cubic vacancy-ordered double perovskite Rb₂SnI₆
functional: DFT (PBE)
atomic volume: 46.6 Å³ per atom
expt.: volume = 43.36 Å³/atom (diffraction)

Hf₂ZrSiO₈ in I4̄m2, tetragonal
functional: GW (G0W0 from PBE)
calculated lowest direct bandgap: 5.959 eV

MgCu4O5 in R3m
functional: MACE-MPA-0 (machine-learned potential)
Voigt–Reuss–Hill shear modulus: 18.37 GPa
polycrystalline Young's modulus (Hill): 52.59 GPa
elastic stiffness coefficient c11: 175.8 GPa
elastic stiffness coefficient c12: 119.1 GPa
elastic stiffness coefficient c13: 98.22 GPa
elastic stiffness coefficient c33: 171.9 GPa

HfSi₂ in Fddd, orthorhombic
functional: r2SCAN meta-GGA
formation energy per atom: -0.48 eV/atom